Simulation summary

## Fe4Pt5Ni in P4/mmm, at 6 GPa
r2SCAN results
lattice parameter a: 2.704 Å
lattice constant c: 18.34 Å
mass density: 15.57 g/cc
⟨dNN⟩: 2.645 Å
min. Pt–1NN distance: 2.618 Å
longest center-to-vertex distance in the Pt coordination polyhedron: 2.704 Å

## triclinic Co3RuNi4Si4 in #2, biaxial ε∥ = +2%, (100) plane
r2SCAN results
lattice parameter a: 6.263 Å
lattice constant b: 6.411 Å
lattice constant c: 8.028 Å
mass density: 7.765 g/cc
⟨dNN⟩: 2.284 Å
min. Si–1NN distance: 2.231 Å

## Pb3HgTe4 in P1
r2SCAN results
lattice parameter a: 7.999 Å
lattice constant b: 9.090 Å
lattice constant c: 9.192 Å
mass density: 7.952 g/cc
⟨dNN⟩: 2.990 Å

## orthorhombic BaPbHf2O6 in #25
r2SCAN results
lattice parameter a: 4.149 Å
lattice constant b: 8.288 Å
lattice constant c: 4.160 Å
mass density: 9.256 g/cc
⟨dNN⟩: 2.185 Å

## orthorhombic Fe2Ni5Pd5 in #47, 67% unlike-species pairs, Pmmm ordering
r2SCAN results
lattice parameter a: 3.604 Å
lattice constant b: 3.787 Å
lattice constant c: 11.22 Å
mass density: 10.16 g/cc
⟨dNN⟩: 2.566 Å

## monoclinic In5GaSe6 in #8, biaxial ε∥ = +2%, (001) plane
HSE06+D3 results
lattice parameter a: 21.13 Å
lattice constant b: 4.057 Å
lattice constant c: 8.716 Å
mass density: 5.162 g/cc
⟨dNN⟩: 2.610 Å
min. Se–1NN distance: 2.480 Å

## monoclinic Ga2Al2NP3 in #8, biaxial ε∥ = -1%, (100) plane
HSE06 results
lattice parameter a: 12.27 Å
lattice constant b: 3.626 Å
lattice constant c: 6.306 Å
mass density: 3.615 g/cc
⟨dNN⟩: 2.135 Å
min. Al–1NN distance: 1.931 Å

## ZrTa3Si2 in Fmm2
r2SCAN results
lattice parameter a: 5.112 Å
lattice constant b: 8.936 Å
lattice constant c: 8.795 Å
mass density: 11.41 g/cc
⟨dNN⟩: 2.633 Å

## hexagonal MnWN2 in #194
PBEsol results
lattice parameter a: 2.834 Å
lattice constant c: 10.61 Å
mass density: 12.01 g/cc
⟨dNN⟩: 2.097 Å
measured: a = 2.922, c = 10.897 Å (β, X-ray powder diffraction)

## BAlPSb in P-4m2
r2SCAN results
lattice parameter a: 3.740 Å
lattice constant c: 11.07 Å
mass density: 4.084 g/cc
⟨dNN⟩: 2.250 Å

## CoAl3 in P63/mmc, +2.25% uniaxial strain along [0001]
r2SCAN results
lattice parameter a: 4.106 Å
lattice constant c: 7.670 Å
mass density: 4.148 g/cc
⟨dNN⟩: 2.444 Å
min. Al–1NN distance: 2.371 Å
longest center-to-vertex distance in the Al coordination polyhedron: 2.712 Å

## hexagonal NpAlGa in #191, biaxial ε∥ = +1.2%, (0001) plane
PBEsol results
lattice parameter a: 4.796 Å
lattice constant c: 10.99 Å
mass density: 10.13 g/cc
⟨dNN⟩: 2.722 Å
min. Np–1NN distance: 2.658 Å
longest center-to-vertex distance in the Np coordination polyhedron: 3.123 Å

## orthorhombic Sn3Mg2Se2Te3 in #71, biaxial ε∥ = +0.75%, (001) plane
HSE06 results
lattice parameter a: 4.242 Å
lattice constant b: 6.241 Å
lattice constant c: 21.28 Å
mass density: 5.574 g/cc
⟨dNN⟩: 2.912 Å
min. Te–1NN distance: 3.000 Å

## triclinic C6H5FN2 in #2, under 3 GPa pressure
r2SCAN+D3(BJ) results
lattice parameter a: 5.608 Å
lattice constant b: 6.522 Å
lattice constant c: 7.627 Å
mass density: 1.714 g/cc
⟨dNN⟩: 1.124 Å
min. N–1NN distance: 1.152 Å

## monoclinic C30H18 in #15
HSE06+D3 results
lattice parameter a: 22.53 Å
lattice constant b: 5.326 Å
lattice constant c: 16.75 Å
mass density: 1.267 g/cc
⟨dNN⟩: 1.148 Å
angle β between the conventional lattice vectors a and c: 99.12 °
measured: a = 22.866, b = 5.357, c = 16.93 Å (296 K, X-ray diffraction, on the paper's own axes)

## tetragonal NbRuCu in #107
r2SCAN results
lattice parameter a: 3.247 Å
lattice constant c: 8.282 Å
mass density: 9.793 g/cc
⟨dNN⟩: 2.667 Å